crystal  space group  functional  volume [Å³ per atom]  measured
CeFeSiH  P4/nmm, No. 129  r2SCAN meta-GGA  15.5  -
Ca2ThAl6  P6/mmm, No. 191  r2SCAN meta-GGA  22.8  -
half-Heusler TiIrSb  F-43m  r2SCAN meta-GGA  19.3  -
Co5Pd13Sn2  P4/mmm, No. 123  DFT (PBE)  14.9  -
Ni2SeS  P-4m2, No. 115  r2SCAN meta-GGA  17.0  -
BeF2  I4/mcm, No. 140  HSE06 hybrid DFT  13.6  BeF2 (P6222): volume 12.43 Å³/atom (diffraction)
LiMnSb  F-43m, No. 216  r2SCAN meta-GGA  22.4  -
CuAl2Se3Br  Cm, No. 8  r²SCAN+rVV10  24.0  -
Fe7Rh2Pd3  P-4m2, No. 115  r2SCAN meta-GGA  13.2  -
NaBaCo2O4  I-4, No. 82  r²SCAN+U  14.2  -
K2HfS3  Fddd, No. 70  r2SCAN meta-GGA  24.6  -
TlSnIrBr6  R3, No. 146  vdW-DF-cx  28.7  -
RhGa3  Cmcm, No. 63  DFT (PBE)  16.1  RhGa3 (Cmc21): volume 15.56 Å³/atom (diffraction)
TlBiO2  P31, No. 144  r2SCAN meta-GGA  25.2  -
LiLa2FeO6  C2/m, No. 12  r2SCAN meta-GGA  11.2  -
Cs5Co2O6(O2)  C2/m, No. 12  r²SCAN+U  23.1  -
zinc-blende HgS  -  DFT (PBE)  26.9  volume 25.05 Å³/atom (diffraction)
Li5SeS2  C2/m, No. 12  r2SCAN meta-GGA  17.4  -
Mg2ScCr3S8  R-3m, No. 166  r2SCAN meta-GGA  19.5  -
Ni7V2O11  Cm, No. 8  r²SCAN+U  9.8  -
ZrPdSn  F-43m, No. 216  DFT (PBEsol)  20.9  volume 21.05 Å³/atom (diffraction)
SbAs3Se6  P21, No. 4  r²SCAN+rVV10  27.1  -
RbNaIn2Te4  P4/mcc, No. 124  r²SCAN+rVV10  33.2  -
AuSiAsTe  I212121  r²SCAN+rVV10  25.3  -